## Fe4N [Pm-3m, cubic]
GGA-PBE results
remark: doubtful
energy of formation: -0.13 eV per atom
experiment: formation enthalpy -2.55 kcal/mol (298 K)

## Ti2GeSi3 [Amm2]
MACE-MPA-0 (machine-learned potential) results
energy of formation: -0.35 eV per atom

## InGaAs2 [P3m1, trigonal]
GGA-PBEsol results
remark: doubtful: it includes the strain energy of another functional's geometry
energy of formation: -0.21 eV per atom

## ZrSiC2 [R3m, rhombohedral]
PET-OMAD-S+D3(BJ) (machine-learned potential) results
energy of formation: 0.04 eV per atom

## Sc7YN8 [C2/m, monoclinic]
GGA-PBEsol results
remark: doubtful: it includes the strain energy of another functional's geometry
energy of formation: -2.32 eV per atom

## TiO [P-6m2, hexagonal]
GGA-PBE results
energy of formation: -2.52 eV per atom
experiment: TiO (phase not stated): formation enthalpy -520 kJ/mol

## B3AlP2As2 [Cm]
vdW-DF-C09 results
energy of formation: -0.12 eV per atom

## K3IBr2 [P-3m1, trigonal]
GGA-PBE results
energy of formation: -1.75 eV per atom

## RhAl5 [Amm2]
MACE-MPA-0 (machine-learned potential) results
energy of formation: -0.31 eV per atom

## SnSi2C3 [Cmc21, orthorhombic]
GGA-PBEsol results
energy of formation: 0.09 eV per atom

## RbMgF3 [Pm-3m]
LAK results
energy of formation: -3.66 eV per atom

## MgSiP2 [R-3m, rhombohedral]
GGA-PBEsol results
energy of formation: -0.28 eV per atom

## K5AgSe3 [P-62m]
GGA-PBEsol results
energy of formation: -0.83 eV per atom

## Sb2Sr2MgFe2O8 [I4/mmm, tetragonal]
optB88-vdW results
remark: doubtful: it includes the strain energy of another functional's geometry
energy of formation: -2.03 eV per atom

## WMoSe3Te [P3m1]
optB88-vdW results
energy of formation: -0.43 eV per atom

## Pb3Si [P-4m2, tetragonal]
GGA-PBEsol results
energy of formation: 0.42 eV per atom

## Cd2ZnS2Se [P3m1, trigonal]
SevenNet-l3i5 (machine-learned potential) results
energy of formation: -0.65 eV per atom

## GaAlSe3 [Pmn21, orthorhombic]
MACE-MPA-0+D3(BJ) (machine-learned potential) results
energy of formation: -0.58 eV per atom

## Mn2RuCo [Pmmm, orthorhombic]
r²SCAN results
remark: doubtful: it includes the strain energy of another functional's geometry
energy of formation: 0.23 eV per atom

## CdGeSe2 [I4/mcm, tetragonal]
rev-vdW-DF2 results
energy of formation: -0.10 eV per atom

## CuSbS2 [R-3m]
PBEsol+SOC results
energy of formation: -0.15 eV per atom
experiment: CuSbS2 (Pnma): formation enthalpy -126.9 kJ/mol (powder, 298 K, EMF with a Cu+ solid electrolyte)

## LiCl [I4/mmm, tetragonal]
rev-vdW-DF2 results
energy of formation: -1.94 eV per atom
experiment: LiCl (Fm-3m): formation enthalpy -408.3 kJ/mol (at 298 K)

## rock-salt SnTe
GGA-PBE results
energy of formation: -0.29 eV per atom
experiment: formation enthalpy -60.67 kJ/mol, or -0.3144 eV/atom (298 K, mass spectrometry of the vapour)

## BaCaTi2O6 [Imm2, orthorhombic]
RPBE results
remark: doubtful: it includes the strain energy of another functional's geometry
energy of formation: -2.88 eV per atom

## Ca3BPO3 [P63/mmc, hexagonal]
GGA-PBEsol results
energy of formation: -2.42 eV per atom

## K2Cd2PSb [P3m1, trigonal]
PET-MAD-S 1.6 (machine-learned potential) results
energy of formation: -0.38 eV per atom

## Pb2SSe [R-3m, rhombohedral]
LDA results
remark: doubtful: it includes the strain energy of another functional's geometry
energy of formation: -0.56 eV per atom

## GaAl4P5 [Cm]
rSCAN results
remark: doubtful: it includes the strain energy of another functional's geometry
energy of formation: -0.72 eV per atom

## SrCaCu2Sb2 [P-3m1, trigonal]
GGA-PBE results
energy of formation: -0.69 eV per atom

## YInGaAs3 [C2/m, monoclinic]
GGA-PBE results
energy of formation: -0.41 eV per atom

## EuWC2 [Pnma, orthorhombic]
PBE+U results
energy of formation: 0.11 eV per atom

## Nb2CIn MAX phase
r²SCAN results
energy of formation: -0.55 eV per atom